First-principles data

According to CHGNet 0.3.0 (machine-learned potential), Sr3MoO6 (space group C2/m) (at 5 GPa) has a cell volume per atom of 14.6 Å3/atom.
At the r2SCAN meta-GGA level, Y4Au4SiGe3 (space group Cm) (-2.4% biaxial strain in the (010) plane) shows a cell volume per atom of 20.3 Å3/atom.
According to MACE-MPA-0 (machine-learned potential), B5N3As2 (space group Cm) (-1% biaxial strain in the (001) plane) (remark: doubtful: it relaxed to a cell whose proportions differ from the given one's by over 8%) has a cell volume per atom of 8.6 Å3/atom.
At the SevenNet-0 (machine-learned potential) level, Pb4Zn2Se3Te3 (space group C2/m) (at 3 GPa) shows a cell volume per atom of 27.3 Å3/atom.
At the DFT (PBEsol) level, MgLaAgGa2 (space group I-4m2) shows a cell volume per atom of 21.0 Å3/atom.
According to PBE+U, CoBi2CrO6 (space group P-1) has a cell volume per atom of 12.5 Å3/atom.
At the PET-OMAD-S (machine-learned potential) level, BaLa2MgS5 (space group I4/mcm) (+1% uniaxial strain along [110]) shows a cell volume per atom of 24.2 Å3/atom.
At the GFN1-xTB (tight binding) level, Ga6NP4As (space group P3m1) (at 2.5 GPa) shows a cell volume per atom of 20.5 Å3/atom.
According to PET-OMat-S (machine-learned potential), ScIrCoGe (space group F-43m) has a cell volume per atom of 14.6 Å3/atom.
According to r2SCAN meta-GGA, Ti4MoGeSi2 (space group Cmcm) has a cell volume per atom of 15.0 Å3/atom.
At the r2SCAN meta-GGA level, MnF2 (space group P4/nbm) shows a cell volume per atom of 11.5 Å3/atom. Measurements on MnF2 (P42/mnm) find a volume of 13.10 Å³/atom (diffraction).
At the HSE06+D3 level, C20H14N4 (space group P-1) (at 3 GPa) shows a cell volume per atom of 8.4 Å3/atom. In the lab, C20H14N4 (P-1) at ambient pressure shows a volume of 10.10 Å³/atom (150 K, diffraction).
At the PET-OMat-S (machine-learned potential) level, Sn3Ge3Se5Te (space group P4mm) (+0.8% biaxial strain in the (001) plane) shows a cell volume per atom of 27.0 Å3/atom.
According to SCAN, InS (space group I4/mmm) (at 1.5 GPa) has a cell volume per atom of 21.6 Å3/atom. Experimentally, InS (Pnnm) at ambient pressure has a volume of 23.29 Å³/atom (diffraction).
According to HSE06 hybrid DFT, MnFe6 (space group C2/m) (+2% uniaxial strain along [010]) (remark: not the ground state; doubtful: it relaxed to a cell whose proportions differ from the given one's by over 8%) has a cell volume per atom of 13.5 Å3/atom.
At the r2SCAN meta-GGA level, MgGeN2 (space group R-3m) shows a cell volume per atom of 13.8 Å3/atom.
At the r2SCAN meta-GGA level, ordered Zr0.5Ti0.5Co (space group Fm-3m) (-2.4% biaxial strain in the (111) plane) shows a cell volume per atom of 14.6 Å3/atom.
According to DFT (PBEsol), B2 PdIn has a cell volume per atom of 17.1 Å3/atom.
According to PET-OMat-S (machine-learned potential), CoNi4Cu3 (space group Cmmm) has a cell volume per atom of 11.1 Å3/atom.
At the r2SCAN meta-GGA level, K2Pt4SeS5 (space group Cm) shows a cell volume per atom of 23.6 Å3/atom.
At the DFT (PBEsol) level, PtGeTe (space group Pca21) shows a cell volume per atom of 20.4 Å3/atom.
According to DFT (PBEsol), TiWO4 (space group C2/m) has a cell volume per atom of 12.2 Å3/atom.
According to DFT (PBEsol), magnesite (MgCO3) has a cell volume per atom of 9.3 Å3/atom. In the lab, MgCO3 (R-3c) shows a volume of 9.32 Å³/atom (diffraction).
According to DFT (PBEsol), HgFeRh4Al2 (space group P4/mmm) has a cell volume per atom of 14.0 Å3/atom.
According to DFT (PBEsol), TaNbN2 (space group Imm2) (+1.6% biaxial strain in the (001) plane) has a cell volume per atom of 10.9 Å3/atom.
According to HSE06+D3, C12H10Br2ZnN2O4 (space group P-1) has a cell volume per atom of 11.2 Å3/atom.
At the r2SCAN meta-GGA level, CsKCuBrCl6 (space group I-4m2) shows a cell volume per atom of 29.7 Å3/atom.
According to DFT (PBEsol), In3NAs2 (space group P3m1) has a cell volume per atom of 23.6 Å3/atom.
At the HSE06 hybrid DFT level, Li2AgAsSeS3 (space group Cm) (-1.2% biaxial strain in the (100) plane) shows a cell volume per atom of 21.4 Å3/atom.
According to DFT (PBEsol), Sc5RhPt4 (space group P4/mmm) has a cell volume per atom of 17.1 Å3/atom.
According to r2SCAN meta-GGA, In4Ga3P3As4 (space group R3m) (at 4.5 GPa) has a cell volume per atom of 23.4 Å3/atom.
According to r²SCAN+SOC, Au3Cu3Ga2 (space group Pmmm) has a cell volume per atom of 14.6 Å3/atom.